Computed values

Stillinger-Weber (force field) run on Hg4S3Te (P-4m2), Pmm2 order finished: volume = 27.0 Å³ per atom
PBEsol run on Cd3SSe2 (Cm), -1.5% uniaxial strain along [001], other dimensions held finished: electron effective mass = 0.07 electron masses
PBEsol run on sodium bromide (Fm-3m, cubic), on the lattice of AgBr finished: bulk modulus = 38 GPa; vs experiment: unstrained NaBr (Fm-3m): bulk modulus 20.4 GPa (295 K, average of room-temperature measurements in Landolt-Börnstein)
PET-OMat-S (machine-learned potential) run on Ag3Ni3Sn2 (Pm, monoclinic), +2% biaxial strain in the (001) plane finished: energy relative to the unstrained cell = 5.394 meV/atom, mean in-plane stress, positive in tension = 2.333 GPa
PBEsol run on CGe3O8 (Cmmm, orthorhombic) finished: calculated band gap = 0.74 eV
r²SCAN run on anatase titanium dioxide (I41/amd, tetragonal), +3% biaxial strain in the (001) plane (remark: without LO-TO splitting) finished: highest zone-center phonon = 569 cm⁻¹; vs experiment: unstrained TiO2 (anatase, I41/amd): highest zone-centre phonon 639 cm⁻¹ (powder, Raman)
r²SCAN run on B1 magnesium selenide (remark: without LO-TO splitting) finished: highest zone-center phonon = 183 cm⁻¹
r²SCAN run on ordered In0.75Al0.25P (P-43m, cubic), +2.4% biaxial strain in the (001) plane, other dimensions held (remark: without LO-TO splitting) finished: highest zone-center phonon = 365 cm⁻¹
PBE+D3(BJ) run on ordered GaTe0.5S0.5 (P-6m2, hexagonal), +0.75% biaxial strain in the (0001) plane finished: energy relative to the unstrained cell = 0.755 meV/atom, mean in-plane stress, positive in tension = 0.729 GPa
CHGNet 0.3.0 (machine-learned potential) run on NaSbTe2 (R-3m, rhombohedral), +3.6% uniaxial strain along [0001], other dimensions held (remark: without LO-TO splitting) finished: highest zone-center phonon = 102 cm⁻¹
MACE-MPA-0+D3(BJ) (machine-learned potential) run on NbO7Y3 (Cmmm, orthorhombic) finished: formation energy = -3.47 eV per atom
PET-OMat-S (machine-learned potential) run on Ag7In3 (C2, monoclinic) finished: formation energy = -0.05 eV per atom
PBE run on CaGa2LiNi2 (Cmcm, orthorhombic) finished: largest spin moment on one atom = 0.000 μB
PBEsol run on hcp Zn (P63/mmc) finished: mean Fermi velocity = 14.65 10⁵ m/s
r²SCAN run on InSbNi2O6 (R3), -2% biaxial strain in the (0001) plane finished: largest spin moment on one atom = 1.590 μB; vs experiment: unstrained InSbNi2O6 (trigonal corundum-related Ni3TeO6 type, R3): ordered moment 1.89 μB (for Ni, 1.7 K, neutron powder diffraction)
PBEsol run on Co2GeRu2SiZn2 (P-4m2, tetragonal) finished: volume = 12.0 Å³ per atom